With HSE06@PBE, we obtain for a (001)-oriented surface of HT-clinoenstatite MgO3Si (7.4 Å thick layer) an ionization potential (IP) of 7.23 eV.
Calculations on a (11-20)-oriented surface of AlCInTe [R3m] (7.7 Å thick layer) with DFT-PBE yield an ionization potential (IP) of 4.85 eV.
With DFT (LDA), we obtain for O4TaY [P21] (remark: doubtful: it includes the strain energy of another functional's geometry) a ΔHf of -3.72 eV per atom. In the lab, O4TaY (M' monoclinic, P2/c) shows a formation enthalpy of -2067 kJ/mol, or -3.571 eV/atom (powder, 298 K, oxide melt solution calorimetry with literature oxide enthalpies).
Calculations on a (110) film of Al2NiRu (thickness ≈ 10 Å, Cu substituted for the outermost Al) with DFT-PBEsol yield an average nearest-neighbor distance of 2.456 angstrom, a separation of the outermost nuclei along the surface normal of 8.299 angstrom and a first-neighbor distance from a substitutional site to the film's host atoms of 2.473 angstrom.
With optB88-vdW, we obtain for the neutral point defect V_Se in ordered Mg0.5Zn0.5S0.75Se0.25 [P3m1] (32-atom cell, chemical potentials of the pure elements) (remark: doubtful: it includes the strain energy of another functional's geometry) a ΔEf of 3.28 eV.
With AM05, we obtain for the (11-20) surface of InGaAsSb [P3m1] (4.3 Å film) (remark: doubtful: it includes the strain energy of another functional's geometry) a surface energy σ of 0.28 J m⁻².
With DFT-PBEsol, we obtain for the neutral point defect V_Sb in AlSb (in the antimony-rich limit, using a cell of 32 atoms) (remark: doubtful: it includes the strain energy of another functional's geometry) a ΔEf of 3.91 eV.
With DFT-PBEsol, we obtain for the (11-20) surface of InGa2As3 [P3m1] (4.1 Å film) an ionization potential (IP) of 5.23 eV.
Calculations on the neutral point defect As_P (site 2 of 5) in AsGa6P5 [P3m1] (36-atom cell, chemical potentials of the pure elements) with DFT-PBE (remark: doubtful: it includes the strain energy of another functional's geometry) yield a ΔEf of 0.31 eV.
Calculations on Hf2MgO5 [Cmcm] with DFT-PBE yield a calculated direct gap Eg,dir of 4.886 eV.
With r2SCAN+D3(BJ), we obtain for a sheet of PtS2Se2Sn [P2/m] (2-layer) a cleavage energy of 0.35 J m⁻².
With DFT-PBE, we obtain for a (101) film of O2Ti (approximately 10 Å thick) an ionization potential (IP) of 6.71 eV.
Calculations on a sheet of Sb2Se3 [Pnma] (3-layer) with PBE+D3(BJ) yield an average nearest-neighbor distance of 2.681 angstrom, a separation of the outermost nuclei along the surface normal of 17.07 angstrom and an average layer-to-layer distance of 5.915 angstrom.
Calculations on a (0001)-oriented surface of Hf3Sb [P63/mmc] (7.7 Å thick layer) with DFT-PBE yield a work function of 4.03 eV.
With DFT (r2SCAN), we obtain for S substituting for B in α-MoB2 [P6/mmm] (1 in 16) an energy of substitution of 2.81 eV.
With r2SCAN+rVV10, we obtain for the point defect Ag_Pt in MnNi4Pd2Pt [P4mm] (1 in every 4 substituted) a density of electronic states g(E) within roughly 0.4 eV on either side of the Fermi level of 0.868 states/eV per atom, a degree of spin polarisation around EF of -56.62 %, a total spin moment ms of the cell of 31.22 μ_B and a maximum atom-resolved spin moment of 3.795 μ_B.
With HSE06@PBE, we obtain for α-cristobalite SiO2 [P41212] a calculated band gap Eg of 7.43 eV. In the lab, SiO2 (phase not stated) shows a band gap of 9.0 eV (indirect).
Calculations on HfO4V [Pc] with WC yield a ΔHf of -3.07 eV per atom.
Calculations on a (11-20)-oriented surface of CoCu2 [P-3m1] (5.0 Å thick layer) with DFT-PBEsol yield a density of electronic states g(E) within roughly 0.2 eV on either side of the Fermi level of 0.784 states/eV per atom, a degree of spin polarisation around EF of -49.62 % and a maximum atom-resolved spin moment of 1.812 μ_B.
Calculations on a (100)-oriented surface of Si2Sn [I-4m2] (6.2 Å layer with hydrogen surface passivation) with DFT (LDA) yield an ionization potential (IP) of 4.69 eV.
Calculations on ordered Mg0.25Cd0.5Hg0.25Se [Cm] with DFT-PBEsol yield a lowest ω_opt(Γ) (< 0 if imaginary) of 25.04 cm⁻¹.
Calculations on a sheet of ordered Sn0.75Ge0.25Se2 [P2/m] (1-layer slab) with PBE+D3(BJ) yield a calculated direct gap Eg,dir of 0.508 eV.
With optB88-vdW, we obtain for a (10-10)-oriented surface of LiSiY [P-62m] (6.0 Å thick layer) a calculated band gap Eg of 0.30 eV.
Calculations on the (11-20) surface of IrCo2 [P-3m1] (6.6 Å film) with DFT-PBE yield a work function of 4.56 eV.
With DFT-PBE, we obtain for Cd4O2S2SbY [P4/mmm] a density of electronic states g(E) within roughly 0.4 eV on either side of the Fermi level of 0.160 states/eV per atom.
Calculations on B2O7SrTi2 [R32] with DFT-PBEsol yield a maximum atom-resolved spin moment of 0.872 μ_B.
Calculations on Ga2Li2O3S [Pc] with WC yield an average electron effective mass of 0.36 m₀.
Calculations on a (11-20)-oriented surface of δ-NW [P-6m2] (10.0 Å thick layer) with DFT-PBE yield a density of electronic states g(E) within roughly 0.2 eV on either side of the Fermi level of 0.484 states/eV per atom.
With PBE+D3(BJ), we obtain for a sheet of Janus SnSSe [P3m1] (3 layers) (remark: doubtful) an EA of 5.72 eV.
With r2SCAN+rVV10, we obtain for O6Pb2RuSn [I4/m] a density of electronic states g(E) within roughly 0.4 eV on either side of the Fermi level of 0.235 states/eV per atom, a degree of spin polarisation around EF of -89.44 % and a maximum atom-resolved spin moment of 1.460 μ_B.
Calculations on the neutral point defect Cu_i in wolframite InO4Ta [P2/c] (24-atom cell, chemical potentials of the pure elements) with r2SCAN+D3(BJ) yield a ΔEf of 4.33 eV.
Calculations on a (100)-oriented surface of AuLaSb2 [P4/nmm] (4.4 Å thick layer) with DFT-PBEsol (remark: doubtful) yield a work function of 4.02 eV.